rVV10 run on rocksalt lanthanum monoselenide [Fm3̄m] finished: lattice constant a = 6.159 Å [expt.: a = 6.067 Å (NaCl type (B1), powder, synchrotron x-ray diffraction)]
optB86b-vdW run on lithium metagermanate (Li₂GeO₃) [Cmc2₁] finished: lattice constant a = 9.628 Å, b-axis lattice constant = 5.475 Å, length of lattice vector c = 4.884 Å [expt.: a = 9.634, b = 5.481, c = 4.843 Å (diffraction, on the paper's own axes)]
r2SCAN run on rutile SnO2 [P42/mnm] finished: lattice constant a = 4.760 Å, length of lattice vector c = 3.201 Å [expt.: a = 4.736, c = 3.187 Å (diffraction)]
r2SCANh run on tetragonal Mo5Si3 [I4/mcm] finished: lattice constant a = 9.623 Å, length of lattice vector c = 4.868 Å [expt.: a = 9.648, c = 4.91 Å (W5Si3 type)]
optB88-vdW run on elemental erbium (Er) [P6₃/mmc] finished: lattice constant a = 3.544 Å, length of lattice vector c = 5.494 Å [expt.: a = 3.56 Å (hexagonal)]
PBEsol run on Ga4SnS7 [Pc] finished: lattice constant a = 7.239 Å, b-axis lattice constant = 6.356 Å, length of lattice vector c = 12.414 Å, ∠(a, c) = 106.67 ° [expt.: a = 7.269, b = 6.361, c = 12.408 Å (293 K, X-ray diffraction, on the paper's own axes)]
HSE06 run on zincite (zinc monoxide) finished: lattice constant a = 3.253 Å, length of lattice vector c = 5.225 Å [expt.: a = 3.252, c = 5.203 Å]
r2SCAN run on Ba₂ZnSi₂O₇ [C2/c] finished: lattice constant a = 8.440 Å, b-axis lattice constant = 10.740 Å, length of lattice vector c = 8.448 Å, ∠(a, c) = 111.07 °
PBEsol run on tetragonal palladium monosulfide finished: lattice constant a = 6.404 Å, length of lattice vector c = 6.581 Å [expt.: a = 6.43, c = 6.63 Å (tetragonal)]
PBE run on spinel cadmium iron oxide [Fd3̄m] finished: lattice constant a = 8.778 Å [expt.: a = 8.69 Å (cF56)]
vdW-DF3-opt2 run on trinickel disulphide (Ni₃S₂) [R32] finished: lattice constant a = 5.694 Å, length of lattice vector c = 7.054 Å [expt.: a = 5.746, c = 7.134 Å (heazelwoodite, rhombohedral)]
BLYP run on KIn(TeO₃)₂ [Pnma] finished: lattice constant a = 13.881 Å, b-axis lattice constant = 5.967 Å, length of lattice vector c = 8.933 Å [expt.: a = 13.304, b = 5.834, c = 8.251 Å (298 K, diffraction, on the paper's own axes)]
HSEsol run on Ce₇Ni₃ [P6₃mc] finished: lattice constant a = 9.772 Å, length of lattice vector c = 6.372 Å
r2SCAN run on Al2SiO4(OH)2 [Pnma] finished: lattice constant a = 8.957 Å, b-axis lattice constant = 8.529 Å, length of lattice vector c = 4.669 Å
PBE run on hexagonal chromium disilicide finished: lattice constant a = 4.406 Å, length of lattice vector c = 6.363 Å [expt.: a = 4.431, c = 6.371 Å (hexagonal)]
optB88-vdW run on PbCl2-type ThS2 [Pnma] finished: lattice constant a = 7.297 Å, b-axis lattice constant = 4.292 Å, length of lattice vector c = 8.674 Å [expt.: a = 7.267, b = 4.273, c = 8.615 Å (diffraction, on the paper's own axes)]